Q: What does MGGAC give for GaAl5N5P in P3m1?
A: The average DOS within approximately ±0.4 eV of the Fermi level is 0.073 states/eV per atom.

Q: What does GGA-PBEsol give for K2TeBr4 in I4/mmm (on the lattice of K2TeI4) (remark: without LO-TO splitting)?
A: The highest optical phonon frequency at Γ is 156 cm^-1.

Task: estimate the LDA result for Mg2ZnO3 in P-3m1 (on the lattice of Mg2CdO3).
Answer: theoretical direct band gap 2.627 eV

Q: What does HISS give for gamma-GaSe in R3m (+4.5% shear strain between [11-20] and [1-100])?
A: The theoretical E_gap is 2.1 eV.
In experiments on unstrained GaSe (R3m), the band gap is 2.1 eV (Photoluminescence).

Q: What does r²SCAN+SOC give for NbWMo2Si8 in P4/mmm?
A: The volume per atom is 14 A^3/atom.

Q: What does r²SCAN give for D022-Mn3Ga (+1% uniaxial strain along [001])?
A: The volume per atom is 13 A^3/atom.

Q: What does HSE06+D3 give for YHBr2 in P63/mmc (-1.2% biaxial strain in the (0001) plane) (remark: without LO-TO splitting)?
A: The highest optical phonon frequency at Γ is 1186 cm^-1.

Q: What does HSE give for Sn2GeSi in Pmm2 (-0.75% biaxial strain in the (001) plane)?
A: The volume per atom is 28 A^3/atom.

Q: What does HSE06+D3(BJ) give for In2Al4Se5S in Cm?
A: The volume per atom is 25 A^3/atom.

Task: estimate the HISS result for V3Se2 in I4/mmm.
Answer: theoretical E_gap 0.0 eV

Task: estimate the r²SCAN result for Sn2SeS3 in R-3m (+2.4% biaxial strain in the (0001) plane, other dimensions held) (remark: without LO-TO splitting).
Answer: highest optical phonon frequency at Γ 303 cm^-1

Q: What does PET-OMat-S (machine-learned potential) give for Pt8NiAg in P2/m?
A: The modulus of rigidity (Hill average) is 52.44 GPa, the aggregate Young's modulus Y (VRH) is 145.5 GPa, the ω_max(Γ) of the simulation cell is 212.7 cm^-1, the Pt4Ni–Pt4Ag mixing energy (R-3m endmembers as reference) is 29.17 meV/atom, the VRH Poisson's ratio is 0.387 and the longitudinal sound velocity v_l (polycrystalline) is 3.904 km s⁻¹.

Task: estimate the HSE result for Zn3MoO6 in R-3.
Answer: lowest optical phonon frequency at Γ (imaginary shown as negative) -131.9 cm^-1

Q: What does r²SCAN give for wurtzite InN (remark: doubtful: the gap is so narrow that the bands may be crossed or inverted)?
A: The theoretical E_gap is 0.1 eV.
Experimentally, InN (P63mc) has a band gap of 0.7 eV (wurtzite, 298 K, approximate).

Q: What does HSE give for In3GaAs3Sb in Pm (+1.5% uniaxial strain along [001])?
A: The ΔE vs. the undeformed cell is 1.632 meV/atom and the uniaxial stress (+ tensile, − compressive) is 1.222 GPa.

Q: What does GGA-PBEsol give for Sc4SbAs3 in Pm-3m?
A: The volume per atom is 21 A^3/atom.